Hf5GaSn3 (P63/mcm): calculated and measured properties

Lattice constant c
- calculated, DFT (PBEsol): 5.755 Å
- lab: 5.786 Å (single crystal, single-crystal X-ray diffraction)

Lattice constant a
- calculated, DFT (PBEsol): 8.538 Å
- lab: 8.556 Å (single crystal, single-crystal X-ray diffraction)